We ran r2SCAN+rVV10 on Mg2TaN3 (Cc) and found that its formation energy is -1.37 eV per atom.
As measured, CsAuO (tetragonal, KAgO type, I-4) has a density of 7.26 g/cm³ (directly measured density). We ran r2SCAN+rVV10 on CsAuO (I4/mmm) and found that its density is 7.35 g/cm³ and its cohesive energy is 3.43 eV/atom.
When RbKS (Pnma) is calculated with r2SCAN, the formation energy is -1.25 eV per atom.
Experimentally, BeF2 (phase not stated) has a refractive index of 1.328 (at 589 nm). We ran HSE06, on the structure from r2SCAN+rVV10, of the electrons alone, at long wavelengths on alpha-quartz-type BeF2 and found that its refractive index in HSE06 is 1.343 and its birefringence in HSE06 is 0.003.
We ran r2SCAN+rVV10 on MgCuGa (Pnma) and found that its magnetic moment is 0.00 μB per atom.
When MgBe4S5 (C2) is calculated with r2SCAN, the volume is 15.9 Å³ per atom.
Experimentally, ZnMoO4 (P-1) has a volume of 14.27 Å³/atom (diffraction). We ran r2SCAN on monoclinic ZnMoO4 and found that its volume is 10.9 Å³ per atom.
When ZnCN2 (I-42d) is calculated with r2SCAN, the electronic permittivity is 3.51.
We ran r2SCAN with independent particles and HSE06's gap on cubic perovskite AgMgF3 (Pm-3m) and found that its electronic permittivity by independent particles is 2.46, its Abbe number is 61.4, its spread of the onset of absorption between polarisations is 0.00 eV and its absorption coefficient at 589 nm is 0.00 per μm.
We ran PBEsol on CrB-type HfAl (Cmcm) and found that its volume is 18.5 Å³ per atom.
We ran r2SCAN, quasi-harmonic to first order on NaLi2Br3 (P-3m1) and found that its mean linear thermal expansion at 300 K by r2SCAN is 52.4 10⁻⁶/K and its mean Grüneisen parameter at 300 K by r2SCAN is 2.20.
We ran Boltzmann equation in r2SCAN on LaZnPO (P3m1) (temperature: 300, grain: 20) and found that its mean lattice thermal conductivity at 300 K by the Boltzmann equation in r2SCAN is 6.09 W/(m K), its lattice thermal conductivity in its worst direction at 300 K by the Boltzmann equation in r2SCAN is 5.05 W/(m K), its ratio of the best direction's lattice thermal conductivity to the worst's at 300 K by the Boltzmann equation in r2SCAN is 1.31, its mean width of the phonons, as a share of their frequency, at 300 K by the Boltzmann equation in r2SCAN is 2.3 %, its share of the lattice thermal conductivity that is tunnelling between modes at 300 K by the Boltzmann equation in r2SCAN is 2 % and its lattice thermal conductivity in r2SCAN at 300 K in grains of 20 nm is 2.3 W/(m K).
When PdPS (P2/c) is calculated with r2SCAN+rVV10, the volume is 18.7 Å³ per atom.
Measurements on RuB2 (Pmmn) find a density of 7.567 g/cm³ (X-ray). When ReB2-type RuB2 is calculated with r2SCAN, the density is 7.63 g/cm³, the energy above competing phases is 16 meV/atom and the states at Fermi level is 0.38 per eV per atom.
We ran r2SCAN on KPbF3 (R3c) and found that its volume is 19.2 Å³ per atom.
When Sr2N (R-3m) is calculated with rev-vdW-DF2, the magnetic moment is 0.00 μB per atom.